Simulation summary

HSE06 predicts that cubic YOF (F-43m) has a cell volume per atom of 12.9 Å^3/atom. When YOF (R-3m) is measured, the volume is 13.10 Å³/atom (diffraction).

r2SCAN+rVV10 gives NaCa$_{4}$LaN$_{2}$ (R-3m) a magnetization M of 0.00 μB per atom.

r2SCAN with spin-orbit coupling predicts that Sb$_{2}$PoTe$_{2}$ (P-3m1) has an E$_{inv}$ (r2SCAN, negative for inverted bands) of -0.13 eV.

r2SCAN, of the electrons alone, at long wavelengths gives CsLuCdTe$_{3}$ (Cmcm) a refractive index n of 2.432 and a birefringence magnitude of 0.439.

r2SCAN gives GaAlO$_{3}$ (R-3c) an effective mass of electrons of 0.31 m₀.

r2SCAN gives SrPt6P2 (Pa-3) a cell volume per atom of 17.2 Å^3/atom. In the lab, it shows a volume of 16.90 Å³/atom (296 K, diffraction).

r2SCAN+rVV10 predicts that Hf$_{2}$NH$_{2}$ (P-3m1) has a magnetization M of 0.00 μB per atom.

r2SCAN predicts that L21 Ir$_{2}$MnAl has a ΔE$_{f}$ of -0.75 eV per atom.

r2SCAN gives KCuTe (P63/mmc) a magnetization M of 0.00 μB per atom.

r2SCAN gives Rb$_{2}$Na$_{2}$BaP$_{2}$ (R-3m) a magnetization M of 0.00 μB per atom.

DD-RSH-CAM with spin-orbit coupling gives RbICl$_{2}$ (R-3m) a calculated band-gap energy of 4.47 eV.

r2SCAN+rVV10 gives TlF (Cmcm) a calculated band-gap energy of 2.36 eV.

HSE06+D3 predicts that BaH$_{2}$ (P6$_{3}$/mmc) has a static relative permittivity of 9.1.

HSE06 predicts that rhombohedral Sb2Te3 (R-3m) has a calculated minimum direct band gap of 0.26 eV.

r2SCAN gives CaTa$_{2}$O$_{6}$ (P-31m) a ΔE$_{f}$ of -3.24 eV per atom.

r2SCAN+rVV10 gives Re$_{2}$C (P6$_{3}$/mmc) a ρ of 18.59 g/cm3, a ΔE vs. competing phases of -37 meV per atom, an E$_{coh}$ of 8.01 eV per atom and a DOS at E$_{F}$ of 0.24 per eV per atom.

r2SCAN gives ZnGa$_{2}$GeO$_{6}$ (Pna2$_{1}$) a calculated minimum direct band gap of 2.46 eV.

r2SCAN gives Cs$_{2}$BeTiO$_{4}$ (Pnma) a calculated band-gap energy of 4.62 eV.

r2SCAN+D4 gives ZrNI (C2/c) a ρ of 5.10 g/cm3. When ZrNI (FeOCl type, Pmmn) is measured, the density is 5.31 g/cm³ (X-ray density, X-ray powder diffraction).

r2SCAN gives orthorhombic NiGe a cell volume per atom of 13.3 Å^3/atom. As measured, it has a volume of 13.40 Å³/atom (diffraction).

r2SCAN gives NbBe$_{2}$B$_{2}$ (P4/mbm) a ρ of 4.73 g/cm3, an E$_{coh}$ of 5.04 eV per atom and a DOS at E$_{F}$ of 0.339 per eV per atom.

r2SCAN+rVV10 gives Na$_{2}$Li$_{3}$Hg$_{2}$Bi$_{5}$ (I4mm) a magnetization M of 0.00 μB per atom.

r2SCAN predicts that BaAg$_{2}$Ge$_{2}$ (I4/mmm) has a magnetization M of 0.00 μB per atom.

r2SCAN gives LiCu3S8 (P-4) a ρ of 3.14 g/cm3, a ΔE vs. competing phases of 58 meV per atom, an E$_{coh}$ of 3.35 eV per atom and a DOS at E$_{F}$ of 0.17 per eV per atom.